Simulation summary

## NbO(PO4) (space group P4/n), (001) surface
r²SCAN results
ionization energy: 9.14 eV

## HgBeTe2 (space group I-42d), (102) surface
r2SCAN+rVV10 results
ionization energy: 5.35 eV

## (101)-oriented orthorhombic H4Ni3O5 surface (space group No. 62)
r²SCAN results
ionization energy: 3.08 eV

## TlBS2 (space group R-3m), (0001) surface
r2SCAN+rVV10 results
ionization energy: 5.65 eV

## Mg2SnO4 (space group Cmc21), (130) surface
r²SCAN results
ionization energy: 5.66 eV

## (0001)-oriented rhombohedral Sb2Se3 surface
r2SCAN+D4 results
ionization energy: 5.42 eV
experiment: Sb2Se3 (orthorhombic, Pbnm setting, Pnma): ionisation energy 5.13 eV ((100) face, XPS valence band edge and secondary electron cut-off)

## (30-1)-oriented monoclinic Cd2Hg2Se3Te surface (space group No. 5)
r2SCAN+rVV10 results
ionization energy: 5.58 eV

## (01-12)-oriented rhombohedral Ba3In4O9 surface (space group No. 155)
r2SCAN+rVV10 results
ionization energy: 4.35 eV

## (01-1)-oriented triclinic CrLiMo2O8 surface (space group No. 2)
r2SCAN+U results
ionization energy: 7.73 eV

## (121)-oriented orthorhombic perovskite GaNdO3 surface
r²SCAN results
remark: 4f levels left out
ionization energy: 6.55 eV

## Cs2HgTe (space group Fm-3m), (111) surface
r2SCAN+rVV10 results
ionization energy: 3.41 eV

## (11-1)-oriented monoclinic HfO4Zr surface (space group No. 14)
r²SCAN results
ionization energy: 7.18 eV